Simulation summary

NiAs2O6 (space group P-31m, trigonal); r2SCAN+U; formation energy: -1.42 eV per atom
Ir2PtIn2S2 (space group C2/m); HSE06; formation energy: -0.51 eV per atom
strontium zirconium nitride (Sr3Zr4N7) (space group P21/m, monoclinic); r2SCAN; formation energy: -1.60 eV per atom
Sn8BeLa16Ca7O48 (space group P1, triclinic); r2SCAN; formation energy: -3.06 eV per atom
niobium sulfide (Nb14S5) (space group Pnma, orthorhombic); r2SCAN; formation energy: -0.65 eV per atom
vanadium technetium arsenide (VTc2As) (space group Fm-3m, cubic); r2SCAN+rVV10; formation energy: -0.29 eV per atom
Ga2S3 (space group Cmc21); HSEsol; formation energy: -0.79 eV per atom; vs observed: Ga2S3 (Cc): formation enthalpy -516 kJ/mol (298 K, thermochemical tables)
Re2O7 (rhenium heptoxide) (space group P212121, orthorhombic); r2SCAN; formation energy: -1.64 eV per atom; vs observed: formation enthalpy -1240.1 kJ/mol (298 K)
magnesium beryllium indium telluride (Mg7Be15In2Te24) (space group P1, triclinic); HSEsol; formation energy: -0.56 eV per atom
CrNbSe5 (space group P21/m); r2SCAN+rVV10; formation energy: -0.77 eV per atom
BiTe (bismuth monotelluride) (space group Pm, monoclinic); r2SCAN+rVV10; formation energy: -0.18 eV per atom; vs observed: BiTe (P-3m1): formation enthalpy -34 kJ/mol, or -0.1762 eV/atom (298 K, EMF of concentration cells)
PoO2 (polonium dioxide) (space group Fm-3m, cubic); r2SCAN; formation energy: -1.01 eV per atom; vs observed: formation enthalpy -60 kcal/mol (298 K)
cesium vanadium tin antimonide (CsV9Sn7Sb4) (space group P6/mmm, hexagonal); r2SCAN+rVV10; formation energy: -0.23 eV per atom
Li2FeTiO4 (space group Imma); r2SCAN+U; formation energy: -2.46 eV per atom
intermetallic Pd2AlBi (space group P4/nmm, tetragonal); r2SCAN; formation energy: -0.55 eV per atom
InKB2N2 (space group P31m, trigonal); r2SCAN; formation energy: -0.92 eV per atom
1T-tin diselenide (space group P-3m1, trigonal); r2SCAN+rVV10; formation energy: -0.44 eV per atom; vs observed: formation enthalpy -0.4308 eV/atom (298 K)
CoPt2 (space group C2/m); r2SCAN; formation energy: -0.09 eV per atom
magnesium zirconium carbide (Mg2Zr2C) (space group P-3m1, trigonal); r2SCAN; formation energy: -0.45 eV per atom
titanium aluminum germanide (TiAl2Ge) (space group I4/mmm, tetragonal); r2SCAN; formation energy: -0.38 eV per atom
copper zinc aluminum telluride (CuZn2AlTe4) (space group I-42m, tetragonal); r2SCAN+rVV10; formation energy: -0.47 eV per atom
AuPt2Sb2Te4 (space group P-3m1, trigonal); r2SCAN+rVV10; formation energy: -0.28 eV per atom
lead scandium hafnium oxide (Pb2Sc4HfO12) (space group P1, triclinic); r2SCAN; formation energy: -2.90 eV per atom
barium arsenide (Ba2As) (space group P-3m1, trigonal); r2SCAN+rVV10; formation energy: -1.07 eV per atom